First-principles data

Compound & Space group & Case & Method & Remark & Result & experimental value \\
\hline
LaZn & #221 & on the lattice of YZn & r2SCAN & - & density of states within about 0.2 eV of the Fermi energy 0.794 states/eV per atom; mean Fermi velocity ⟨v_F⟩ 5.652 10⁵ m/s & - \\
LaSi2 & I4/mmm & - & PBEsol & - & density of states within about 0.2 eV of the Fermi energy 0.487 states/eV per atom; mean Fermi velocity ⟨v_F⟩ 6.450 10⁵ m/s & - \\
hexagonal WC & P-6m2 & - & r2SCAN & - & density of states within about 0.2 eV of the Fermi energy 0.131 states/eV per atom; polarization-averaged intraband plasma energy 3.122 eV; ω_p (basal plane) 3.149 eV; Drude plasma energy ħω_p along the c axis 3.069 eV; mean ρ_0 × λ over crystal directions 28.29 10⁻¹⁶ Ω m²; in-plane ρ_0 × λ (⊥ c) 26.75 10⁻¹⁶ Ω m² & - \\
C15 TaV₂ & #227 & - & LDA & - & density of states within about 0.2 eV of the Fermi energy 1.248 states/eV per atom & - \\
LaAuGe & #186 & +0.75% biaxial strain in the (0001) plane & LDA & doubtful & density of states within about 0.2 eV of the Fermi energy 0.128 states/eV per atom & - \\
NaCuSi & #194 & - & PBEsol & - & density of states within about 0.2 eV of the Fermi energy 0.551 states/eV per atom; single-crystal elastic constant C11 80.71 GPa; single-crystal elastic constant C12 105.4 GPa; single-crystal elastic constant C13 25.19 GPa; single-crystal elastic constant C33 25.77 GPa; single-crystal elastic constant C44 20.41 GPa & - \\
B2 TiRu & #221 & - & r2SCAN & - & density of states within about 0.2 eV of the Fermi energy 0.234 states/eV per atom; mean Fermi velocity ⟨v_F⟩ 6.995 10⁵ m/s; polarization-averaged intraband plasma energy 4.707 eV; mean ρ_0 × λ over crystal directions 16.60 10⁻¹⁶ Ω m² & - \\
A15 V3Si & Pm-3n & - & MS2 & - & density of states within about 0.2 eV of the Fermi energy 1.464 states/eV per atom & - \\
ZrGa₂Al & #225 & on the lattice of ZrCu2Al & PBEsol+SOC & - & density of states within about 0.2 eV of the Fermi energy 0.856 states/eV per atom; mean Fermi velocity ⟨v_F⟩ 4.595 10⁵ m/s & - \\
NiB & Cmcm & -2.4% biaxial strain in the (100) plane, other dimensions held & WC & - & density of states within about 0.2 eV of the Fermi energy 0.269 states/eV per atom; mean Fermi velocity ⟨v_F⟩ 4.606 10⁵ m/s & - \\
YAgSn & P63mc & - & r2SCAN & - & density of states within about 0.2 eV of the Fermi energy 0.129 states/eV per atom & - \\
B2 ruthenium aluminide & #221 & - & PBE & - & density of states within about 0.2 eV of the Fermi energy 0.814 states/eV per atom; mean Fermi velocity ⟨v_F⟩ 5.437 10⁵ m/s; Hill-averaged shear modulus G_H 107.5 GPa; modulus of elasticity (Hill average) 274.5 GPa; single-crystal elastic constant C11 316.5 GPa; single-crystal elastic constant C12 148.2 GPa & shear modulus 106 GPa (polycrystal, experimental column of Table 8), Young's modulus 267 GPa \\
face-centered cubic lithium & - & +3.6% biaxial strain in the (110) plane, other dimensions held & optB86b-vdW & - & density of states within about 0.2 eV of the Fermi energy 0.504 states/eV per atom; mean Fermi velocity ⟨v_F⟩ 8.066 10⁵ m/s; polarization-averaged intraband plasma energy 6.451 eV; mean ρ_0 × λ over crystal directions 10.08 10⁻¹⁶ Ω m²; strain-induced change in total energy 4.704 meV per atom; mean in-plane stress σ_∥ (positive = tensile) 0.969 GPa & unstrained Li (Im-3m): plasma energy 6.4 eV (Drude fit to optical data) \\
fluorite-type LaH2 & Fm-3m & +2% biaxial strain in the (001) plane & PBE & - & density of states within about 0.2 eV of the Fermi energy 0.319 states/eV per atom; mean Fermi velocity ⟨v_F⟩ 5.120 10⁵ m/s; strain-induced change in total energy 3.127 meV per atom; mean in-plane stress σ_∥ (positive = tensile) 1.604 GPa & - \\
Pd & Fm-3m & at 5 GPa & LDA & - & density of states within about 0.2 eV of the Fermi energy 2.043 states/eV per atom; mean Fermi velocity ⟨v_F⟩ 3.082 10⁵ m/s & - \\
iridium oxide (IrO₂) & #136 & - & PBE & - & density of states within about 0.2 eV of the Fermi energy 0.479 states/eV per atom & - \\